When rosiaite-type calcium metaantimonate (temperature: 300, mass of: Sb, mass: 209.0) is calculated with Boltzmann equation in r²SCAN, with Sb's mass set to 209, the coherence fraction κ_C/(κ_P + κ_C) at 300 K from r2SCAN BTE calculations with one element's mass modified is 1.37 %, the 4-phonon to total scattering rate ratio τ_4ph⁻¹/τ_tot⁻¹ for heat-carrying modes with one element's mass rescaled (phonon BTE, r2SCAN, 300 K) is 3.3 %, the Λ_50 at 300 K (phonon BTE, r2SCAN, mass of one element changed) is 48.1 nm, the r2SCAN phonon thermal conductivity in the a direction at 300 K from Boltzmann transport theory with one element's mass artificially altered is 14.41 W m⁻¹ K⁻¹, the r2SCAN lattice thermal conductivity κ_lat in the b direction at 300 K from the Boltzmann transport equation with one element's mass altered is 14.41 W m⁻¹ K⁻¹ and the r²SCAN Boltzmann transport lattice thermal conductivity κ_lat along c at 300 K with an artificial mass for one element is 5.77 W m⁻¹ K⁻¹. When monoclinic CuNb₂Te₄ (space group Pm, no. 6) is calculated with r²SCAN with spin-orbit coupling, the r2SCAN mean spin splitting at E_F is 33 meV. When the (101) surface of BeSiP2 (space group I-42d) is calculated with r²SCAN+rVV10, the surface energy γ is 1.44 J m⁻². When rhombohedral Sb₂Te₂S (space group R-3m, no. 166) is calculated with HSE06+D3, the calculated smallest direct gap is 0.14 eV, the theoretical density is 6.40 g cm⁻³ and the energy above the lowest-energy combination of other phases is 3 meV per atom. When the (110) surface of Sr2Ga2TaSbO10 (space group P2/c) is calculated with r2SCAN, the surface energy γ is 1.21 J m⁻². When AuPS4 (space group P-1) is calculated with r²SCAN with independent particles and HSE06's gap, at long wavelengths, the long-wavelength birefringence in the independent-particle approximation is 0.715 and the static refractive index in the independent-particle approximation is 2.48. We ran HSE06 on orthorhombic silver selenide (Ag₂Se) (space group Pnma, no. 62) and found that its calculated smallest direct gap is 0.28 eV, its calculated band-gap energy (incl. SOC) is 0.27 eV, its theoretical density is 7.88 g cm⁻³ and its energy above the lowest-energy combination of other phases is 27 meV per atom. As measured, Ag2Se (P212121) has a band gap of 0.07 eV (approximate), a band gap of 0.15 eV and a density of 8 g/cm³. We ran r²SCAN+U on Ca2Mo3O8 (space group P-1) and found that its calculated VBM–CBM gap is 1.54 eV.